With PBEsol, we obtain for HfZrNi2Si2Ge2 (Pm) (2 + 2 superlattice) a computed E_gap of 0.0 eV.
With PBE0@PBE, we obtain for Cd3Zn3Se2Te4 (Pm) a computed E_gap of 1.9 eV.
Calculations on BaZrAs2 (P63/mmc) with r2SCAN yield a computed E_gap of 0.0 eV.
Calculations on Sc2BiSb (P3m1, no. 156) (4:4 superlattice) with mBEEF yield a computed E_gap of 0.0 eV.
Calculations on an atomically thin sheet of NpO2F2 (two monolayers in the same orientation, oxygen above fluorine) with HSE03 yield a computed E_gap of 3.2 eV.
With PBEsol, we obtain for Ca6Mg2CN (P4/mmm, no. 123) (1:1 superlattice) a computed E_gap of 0.0 eV.
With optB86b-vdW, we obtain for TaSi2 (Pnma, no. 62) a computed E_gap of 0.0 eV. When TaSi2 (P6222) is measured, the band gap is 0 eV (a metal, no gap).
Calculations on SrPd2Ga (Pmmn) with r2SCAN yield a computed E_gap of 0.0 eV.
With PBEsol, we obtain for monoclinic Cu2GeS3 a computed E_gap of 0.2 eV. Experimentally, it has a band gap of 1.65 eV (powder, 295 K, quantum-efficiency edge).
With HSE06, we obtain for TiPtSi2 (Cmcm) a computed E_gap of 0.0 eV.
Calculations on MgHgCd2Se4 (P2221) (2 + 2 superlattice) with rSCAN yield a computed E_gap of 0.9 eV.
With PBEsol, we obtain for Pb3SnO (Pm-3m) a computed E_gap of 0.0 eV.
Calculations on Cu2PdAuSn2 (P4/nmm, no. 129) (2:2 superlattice) with HSE06 yield a computed E_gap of 0.0 eV.
With HSE12s, we obtain for MnAlB (C2/m, no. 12) a computed E_gap of 0.8 eV.
With PBEsol, we obtain for Ta2NiRh (P2/m, no. 10) (4:4 superlattice) a computed E_gap of 0.0 eV.
Calculations on Cu2Ni2InSb (P-4m2, no. 115) (2:2 superlattice) with vdW-DF-cx yield a computed E_gap of 0.0 eV.
With PBEsol+DMFT, we obtain for FeWP2 (P63/mmc, no. 194) a computed E_gap of 0.0 eV.
Calculations on ordered ZnInAsSe0.5S0.5 (Pm, no. 6) (1:1 superlattice) with SCAN yield a computed E_gap of 0.4 eV.
With HSE06, we obtain for LaBrClI (Pm) (3 + 3 superlattice) a computed E_gap of 4.0 eV.
Calculations on Ti2Sn (P63/mmc, no. 194) with TPSS yield a computed E_gap of 0.0 eV.
Calculations on rhombohedral KNbO3 (R3m, no. 160) with SCAN0 yield a computed E_gap of 5.0 eV.
With PBEsol, we obtain for ordered Fe2TiSi0.5Ge0.5 (P4/mmm, no. 123) (1:1 superlattice) a computed E_gap of 0.2 eV.
With PBEsol, we obtain for Ga2S2Te (I41md, no. 109) a computed E_gap of 2.0 eV.
Calculations on Mn6CoNi (P-6m2, no. 187) (2:2 superlattice) with PBEsol yield a computed E_gap of 0.0 eV.